formula & space group & system & measured & method & remark & volume [Å³ per atom] \\
\hline
titanium(IV) nitride & R-3m, #166 & - & - & DFT (PBEsol) & - & 9.7 \\
InSbSeTe2 & C2/m & +1% uniaxial strain along [010] & - & optB88-vdW & - & 32.0 \\
InGa2PAs2 & I-4m2, #119 & - & - & DFT (PBEsol) & - & 23.5 \\
chalcopyrite silver gallium telluride & - & - & volume 29.51 Å³/atom (diffraction) & optB88-vdW & - & 32.3 \\
Na3HgF6 & R3, #146 & at 16 GPa & - & optPBE-vdW & - & 11.5 \\
NbNi2 & P6/mmm, #191 & - & - & HSE06 hybrid DFT & - & 12.8 \\
FrAuSe & Cmcm, #63 & - & - & r2SCAN+rVV10 & - & 36.6 \\
Au3Pd & Pmm2, #25 & - & - & r2SCAN meta-GGA & - & 16.9 \\
vacancy-ordered double perovskite Cs2HfBr6 & Fm-3m & - & - & PET-OMat-S (machine-learned potential) & - & 39.4 \\
rutile-type zirconium dioxide & P4_2/mnm, #136 & - & ZrO2 (P21/c): volume 11.70 Å³/atom (diffraction) & HSE06 hybrid DFT & - & 12.8 \\
ZrS2 & P63mc & +3% uniaxial strain along [11-20] & - & HSE06+D3 & - & 23.8 \\
ordered In0.5Ga0.5N & Cm, #8 & - & - & PET-OMAD-S (machine-learned potential) & - & 13.4 \\
PtAg2Cu4 & I4/mmm, #139 & - & - & MACE-MPA-0 (machine-learned potential) & - & 15.8 \\
NbPd6Ga & P4/mmm, #123 & - & - & MACE-MPA-0 (machine-learned potential) & - & 15.5 \\
ordered Sc0.5In0.5N & P4/nmm, #129 & - & - & DFT (PBEsol) & - & 11.8 \\
ScAgS2 & P-3m1, #164 & - & - & BEEF-vdW & - & 19.9 \\
Y2AsN & P4/mmm & at 2.5 GPa & - & WC & - & 18.9 \\
SrMgAgSn2 & I-4m2, #119 & +1.5% uniaxial strain along [001] & - & HSE03 & - & 26.9 \\
Hf2ZrPb3 & Cmmm, #65 & - & - & DFT (PBEsol) & - & 23.0 \\
Sc2Co2RuIr & C2/m & - & - & MACE-MPA-0 (machine-learned potential) & - & 15.2 \\
ScCuTe2 & R3m, #160 & - & - & r2SCAN meta-GGA & - & 26.4 \\
BaPdO3 & C2/m & - & - & r2SCAN meta-GGA & - & 14.9 \\
ordered Ba0.5Ca0.5NiSi & P4mm, #99 & - & - & DFT (PBEsol) & - & 21.9 \\
TaPd & Pmma & - & - & HSE06 hybrid DFT & - & 16.1 \\
ZrWTiN2 & Cc, #9 & - & - & MACE-MPA-0 (machine-learned potential) & - & 12.2 \\
Zr2CrFe3 & R-3m, #166 & - & - & SevenNet-0 (machine-learned potential) & not the ground state & 14.6 \\
VMn2Zn & P4/mmm, #123 & - & - & DFT (PBEsol) & doubtful & 12.0 \\
W7Cu & C2/m, #12 & - & - & r2SCAN+SOC & - & 15.5 \\
PtNi5 & P-6m2, #187 & +0.75% biaxial strain in the (0001) plane & - & MEAM (force field) & - & 12.0 \\
SnHfSi2O8 & Cmmm, #65 & - & - & PET-OMat-S (machine-learned potential) & - & 10.3 \\
MgBeZnTe3 & P3m1 & - & - & HSE12s & - & 28.2 \\
Co3Ge & Pm-3m, #221 & - & - & SevenNet-0 (machine-learned potential) & - & 11.4 \\